DFT results

Calculations on WReSSe3 in P3m1 with DFT-PBE yield a density of states N(E) averaged over approximately EF ± 0.2 eV of 0.542 states/eV per atom, a spin polarization around the Fermi energy of 20.45 % and a largest single-site spin moment (m_max) of 0.405 μB.
Calculations on CoAg3Cu2Sn6 in P-3m1 with MACE-MPA-0 (machine-learned potential) yield a frequency of the lowest Γ-point optical mode (negative values denote imaginary frequencies) of 35.07 cm^-1.
Calculations on Hf2Zr4C3N3 in C2/m (biaxially strained by +1.2% in the (100) plane) with PET-OMAD-S (machine-learned potential) yield a strain energy of 5.109 meV/atom and a mean in-plane normal stress in the tension-positive convention of 5.608 GPa.
Calculations on Mg2MnVF10 in P21/c with PBE+U yield a lattice constant a of 7.757 Å, a lattice constant b of 6.116 Å, a cell length c of 8.558 Å and a β (conventional cell) of 116.2 °.
Calculations on ScGaO3 in Pm-3m with MACE-MPA-0 (machine-learned potential) yield a C11 of 218.5 GPa, a C12 of 37.55 GPa and a C44 of -0.03 GPa.
Calculations on andalusite (Al2SiO5) (uniaxial strain ∥ [001]: +4.5%) with DFT-PBEsol yield a lattice constant a of 7.652 Å, a lattice constant b of 7.848 Å, a cell length c of 5.835 Å, a density of 3.072 g/cc, an average distance from each atom to its closest neighbor of 1.716 Å and a minimum first-shell distance around O of 1.631 Å. As measured, Al2SiO5 (Pnnm) has a = 7.792, b = 7.896, c = 5.553 Å (back-reflection Weissenberg X-ray, on the paper's own axes). As measured, unstrained Al2SiO5 (andalusite, Pnnm) has a density of 3.09 g/cm³.
With CHGNet 0.3.0 (machine-learned potential), we obtain for fluorite-type LuH2 in Fm-3m (biaxially strained by -1% in the (111) plane) a cell volume per atom of 10.5 Å³ per atom. In experiments on unstrained LuH2 (Fm-3m), the volume is 10.62 Å³/atom (diffraction).
With DFT-r2SCAN, we obtain for Cd2ZnSe3 in I-4m2 (+3% biaxial strain in the (001) plane) a cell volume per atom of 27.2 Å³ per atom.
Calculations on Pb2FeNbO6 in P4/mmm (biaxially strained by +0.5% in the (100) plane) with SevenNet-0 (machine-learned potential) yield a cell volume per atom of 13.4 Å³ per atom.
Calculations on Ta3Mo2CrN6 in C2/m (-2.25% biaxial strain in the (001) plane) with DFT-PBE yield a longest N–X distance (X = first-shell neighbor) of 2.256 Å and a lattice strain perpendicular to the (001) planes of 1.127 %.
Calculations on Ba4ZrSnO8 in C2/m with SevenNet-0 (machine-learned potential) yield a frequency of the lowest Γ-point optical mode (negative values denote imaginary frequencies) of 68.54 cm^-1.
With CHGNet 0.3.0 (machine-learned potential), we obtain for a sheet of MoTe2 (remark: without LO-TO splitting) a highest-frequency Γ mode without LO–TO splitting of 257 cm^-1.
Calculations on TiMo2NbCo8 in P3m1 with DFT-PBEsol yield an E_form of -0.13 eV atom⁻¹.
With PET-OMat-S (machine-learned potential), we obtain for NbC in P-6m2 (same cell size and shape as WC) (remark: without LO-TO splitting) a highest-frequency Γ mode without LO–TO splitting of 585 cm^-1. When unstrained NbC (Fm-3m) is measured, the zone-centre TO phonon is 17 THz (zone-centre optical mode, TO and LO not distinguished).
Calculations on As2O3 in P-3m1 with PBE+D3(BJ)-ATM yield a frequency of the lowest Γ-point optical mode (negative values denote imaginary frequencies) of -229.8 cm^-1, a ⟨ε∞⟩ of 10.99 and a n_avg (long-wavelength limit, mean over directions) of 3.315. As measured, As2O3 (claudetite) has a refractive index of 1.92 (biaxial crystal).
Calculations on ordered In0.75Ga0.25Se0.5S0.5 in R3m ((0001)-plane biaxial strain: +2.4%, cell clamped out of plane) with rev-vdW-DF2 yield a strain energy of 8.102 meV/atom and a mean in-plane normal stress in the tension-positive convention of 1.992 GPa.
With PBE+U, we obtain for Cu2NiZr2F14 in C2/m a cell volume per atom of 13.9 Å³ per atom.
Calculations on Sn2GeSi3N8 in Pm with DFT-PBE yield a lattice constant a of 8.073 Å, a lattice constant b of 3.117 Å, a cell length c of 8.078 Å, a density of 4.687 g/cc, an average distance from each atom to its closest neighbor of 1.800 Å and a β (conventional cell) of 118.0 °.
With DFT (LDA), we obtain for Zr5Sn3O in P63/mcm a density of states N(E) averaged over approximately EF ± 0.4 eV of 0.505 states/eV per atom.
With MACE-MPA-0 (machine-learned potential), we obtain for NbSiCSn in P3m1 an E_form of 0.41 eV atom⁻¹.
Calculations on Ga6AlP2As5 in R3m (+2% uniaxial strain along [0001]) with DFT-PBEsol yield an average electron effective mass of 0.05 m_e.
With HSE06@PBE, we obtain for Ga3Al3P2As4 in P3m1 (+1.12% shear strain between [1-100] and [0001]) a calculated Eg of 1.76 eV.
Calculations on AgCuSn2 in P-3m1 with DFT-PBE (remark: without LO-TO splitting) yield a highest-frequency Γ mode without LO–TO splitting of 182 cm^-1.
With DFT-PBE, we obtain for zircon-type BiVO4 a hole conductivity effective mass (directional harmonic mean) of 0.885 m_e.